DFT results

We ran r²SCAN on SrCaMgP<sub>2</sub> (Cmc2<sub>1</sub>) and found that its volume per atom is 25.2 Å^3/atom.
When GaSnO(BO3) (Pnma) is calculated with r2SCAN, harmonic, the minimum optical phonon frequency at q = 0 (r2SCAN, imaginary given as negative) is 84 cm⁻¹, the ω<sub>max</sub>(Γ) (r2SCAN, no LO-TO splitting) is 1347 cm⁻¹, the r2SCAN minimum phonon frequency ω<sub>min</sub> over cell-doubling modes (< 0 if imaginary) is 49 cm⁻¹, the max. imag. phonon freq. (r2SCAN, listed as negative, 0 if none) is 0 cm⁻¹, the highest r2SCAN phonon frequency is 1347 cm⁻¹ and the r2SCAN phonon frequency averaged over all modes is 467 cm⁻¹.
When a neutral N vacancy in GaAlN2 (Pna21) is calculated with r²SCAN, the change in net spin moment caused by a single vacancy is 1 μ_B.
We ran r²SCAN on interstitial F in InGaO2 (R-3m) (remark: with one O atom pushed out of its site, may include the filling of a band, with the framework broken) and found that its single-atom fluorine binding energy in the host is 2.15 eV.
We ran r²SCAN on Sc<sub>3</sub>AgS (Pnma) and found that its density ρ is 4.44 g/cm^3, its E<sub>compound</sub> − E<sub>competing</sub> phases is 27 meV/atom, its cohesive energy of the solid is 4.53 eV atom⁻¹ and its electronic density of states at the Fermi level N(E<sub>F</sub>) is 0.58 per eV per atom.
When the SrCu<sub>2</sub>Al<sub>9</sub>(101) surface (I4<sub>1</sub>/amd) is calculated with r²SCAN, the surface energy per unit area is 0.81 J m⁻².
When the (0001) surface of InGeTe3 (R-3) is calculated with band alignment in G0W0 (on r2SCAN's bands), the G₀W₀ ionisation potential (IP) is 6.00 eV and the electron affinity χ of the lowest-energy surface from G_0W_0 is 4.92 eV.
We ran GGA-PBEsol on Ta<sub>11</sub>Ir<sub>4</sub> (P4<sub>2</sub>/mnm) and found that its volume per atom is 16.7 Å^3/atom.
We ran r2SCAN+rVV10 on AgZn<sub>2</sub>InTe<sub>4</sub> (I-4) and found that its volume per atom is 30.7 Å^3/atom.
We ran r²SCAN on a neutral Tm vacancy in Tm4RuCd3 (P4/mmm) (Tm-rich) and found that its ΔE<sub>f</sub> is 1.74 eV.
When the cesium sodium gadolinium chloride(110) surface (Fm-3m) is calculated with r²SCAN, the surface energy per unit area is 0.22 J m⁻².
When the (01-18) surface of Ti5Si2C3 (R-3m) is calculated with r²SCAN, the work function is 3.44 eV.
We ran r2SCAN+rVV10 on CaPt<sub>2</sub>Zn<sub>2</sub> (I4/mmm) and found that its formation energy is -0.72 eV atom⁻¹.
We ran r²SCAN on SnGe<sub>3</sub> (P-4m2) and found that its density ρ is 5.42 g/cm^3, its E<sub>compound</sub> − E<sub>competing</sub> phases is 48 meV/atom, its cohesive energy of the solid is 3.68 eV atom⁻¹ and its electronic density of states at the Fermi level N(E<sub>F</sub>) is 0.02 per eV per atom.
When yttrium orthovanadate (I4<sub>1</sub>/amd) is calculated with r²SCAN, the volume per atom is 13.3 Å^3/atom. As measured, it has a volume of 13.28 Å³/atom (diffraction).
When a neutral O vacancy in MnAlSiO5 (Pnnm) is calculated with r2SCAN+U, the change in net spin moment caused by a single vacancy is 0.00 μ_B.